Simulation summary

Task: estimate the PBEsol result for MoTa₂ZrS₈ [Pmm2].
Answer: density of states within about 0.4 eV of the Fermi level 0.506 states/eV per atom and largest spin moment on one atom 0.000 μB

Task: estimate the PBEsol result for Bi₄Pt₂Ni₂Ti₃ [C2].
Answer: formation energy -0.4 eV per atom

Task: estimate the r2SCAN+D3(BJ) result for a B-for-Se substitution (BSe) (site 2 of 2) in epsilon-indium(II) selenide (1 in 16) (remark: doubtful).
Answer: largest spin moment on one atom 0.299 μB

Task: estimate the HSE06 result for NiRu₂Y₃ [P4/mmm].
Answer: density of states within about 0.4 eV of the Fermi level 0.366 states/eV per atom

Task: estimate the HSE06 result for the (1 0 0) AuKCl₂ surface [C2/m] (12.2 Å film).
Answer: calculated band gap 5.0 eV

Q: What does HSE06 give for TaHfMoZrC₂N₂ [C2/m]?
A: The calculated band gap is 0.0 eV.

Task: estimate the r2SCAN+D3(BJ) result for a two-dimensional (2D) nanosheet of LaH₂Cl [R-3m] (1 layer).
Answer: hole mass (harmonic mean over directions) 0.345 m_e

Q: What does LDA give for a neutral K-on-Rb antisite in Rb2KAg3Sb2 [R-3m] (32-atom cell, from the pure elements)?
A: The formation energy is -0.1 eV.

Q: What does HSE06 give for an Au-for-Ni substitution (AuNi) in NiTa₃ [Pm-3n] (1 in 8)?
A: The substitution energy is 0.1 eV.

Q: What does r2SCAN give for Au₂YBa [P4/mmm]?
A: The density of states within about 0.4 eV of the Fermi level is 0.731 states/eV per atom.

Task: estimate the HSE06 result for Sb substituting for Te (site 4 of 4) in Pb4SnSTe4 [Cm] (1 in 12).
Answer: calculated widest gap near the Fermi level 0.787 eV and calculated gap between filled and empty levels 0.000 eV

Task: estimate the TM result for Pa substituting for U in YUO4 [I41/amd] (1 in 4).
Answer: net spin moment of the cell 3 μB and largest spin moment on one atom 1.107 μB

Task: estimate the HSE06 result for the (110) surface of Sc3Pd2 [P4/mmm] (9.2 Å film).
Answer: calculated band gap 0.0 eV

Task: estimate the r2SCAN result for Ta5Al6 [Cmmm].
Answer: formation energy -0.2 eV per atom

Q: What does r2SCAN give for PbSn₃Ni₈Yb₄ [P4/mmm] (remark: doubtful)?
A: The lattice constant a is 6.437 Å and the lattice constant c is 6.594 Å.

Task: estimate the PBEsol result for Ni₆PtCo₂ [C2/m].
Answer: net magnetic moment 0.9 μB per atom

Q: What does HSE06 give for Co₂MgO₃ [Immm] (remark: not the ground state)?
A: The largest spin moment on one atom is 2.700 μB.

Q: What does PBEsol+D3 give for a Br-for-Se substitution (BrSe) in Cu₃AsSe₄ [I-42m] (1 in 16)?
A: The density of states within about 0.4 eV of the Fermi level is 0.445 states/eV per atom.

Q: What does MACE-MPA-0 (machine-learned potential) give for a Br-for-Se substitution (BrSe) (6-fold site) in Bi₃Se₄ [R-3m] (1 in 16) (remark: doubtful: it includes the strain energy of another functional's geometry)?
A: The substitution energy is 0.3 eV.

Task: estimate the r2SCAN result for Ti3Se5 [P-1].
Answer: density of states within about 0.4 eV of the Fermi level 0.595 states/eV per atom

Task: estimate the r2SCAN+rVV10 result for an Ag-for-Al substitution (AgAl) in wurtzite aluminium nitride [P6₃mc] (1 in 36).
Answer: substitution energy 8.3 eV

Q: What does LDA give for L12 FePd3 [Pm-3m]?
A: The density of states within about 0.4 eV of the Fermi level is 1.159 states/eV per atom, the spin polarisation near the Fermi level is -53.70 % and the largest spin moment on one atom is 3.117 μB.
In the lab, it shows an ordered moment of 2.7 μB (Cu3Au type, for Fe).

Q: What does MACE-MPA-0 (machine-learned potential) give for paratellurite (tellurium(IV) oxide)?
A: The shear modulus (Hill average) is 23.70 GPa, the Young's modulus (Hill average) is 57.99 GPa, the elastic constant C11 is 47.99 GPa, the elastic constant C12 is 32.63 GPa, the elastic constant C13 is 20.44 GPa and the elastic constant C33 is 72.35 GPa.
Experimentally, it has a shear modulus of 20.15 GPa (tetragonal, 298 K, Hill average from single-crystal constants, ultrasonic pulse), a Young's modulus of 45 GPa, a C11 of 56 GPa (paratellurite, single crystal, constant electric field), a C12 of 48.6 GPa, a C13 of 21.8 GPa (single crystal) and a C33 of 108.5 GPa (paratellurite, 298 K).

Task: estimate the r2SCAN result for neutral antisite Mo on the Ti sublattice (MoTi) in Co₆MoTi [P4/mmm] (32-atom cell).
Answer: density of states within about 0.4 eV of the Fermi level 0.806 states/eV per atom